crystal; space group; measured; theory; result
TiMnTe2; P21/c; -; r2SCAN+rVV10; "density 5.76 g/cm³; cohesive energy 3.98 eV/atom"
CoF3; Cmmm; CoF3 (R-3c): volume 12.09 Å³/atom (diffraction); r2SCAN+U; volume 13.7 Å³/atom
SrCaNi2O4; I4/mmm; -; r²SCAN; "shear modulus 81.2 GPa; Young's modulus 200 GPa"
V2CrFe3Si2; Pn-3m; -; r²SCAN; "density 7.00 g/cm³; energy above competing phases 26 meV/atom; cohesive energy 4.85 eV/atom; states at Fermi level 0.53 per eV per atom"
W26S53; P1; -; r2SCAN+D4; volume 19.1 Å³/atom
TiPd2Cu; P4/mmm; -; DFT-LDA; "shear modulus 32 GPa; Young's modulus 91 GPa"
TiPdAu3; Cm; -; r²SCAN; net magnetic moment 0.00 μB/atom
Tc4Al6La6Sr9O35; Immm; -; HSE; calculated band gap 3.19 eV
Zn4O2NF; I-4; -; HSE; "bulk modulus in HSE06 119 GPa; shear modulus in HSE06 39 GPa; Young's modulus in HSE06 104 GPa"
ZrCaSe3; R-3; -; r²SCAN; net magnetic moment 0.00 μB/atom
GaPdF7; P21/c; -; r2SCAN+rVV10; net magnetic moment 0.00 μB/atom
Zn2Y7H10; I4/mmm; -; r²SCAN; net magnetic moment 0.00 μB/atom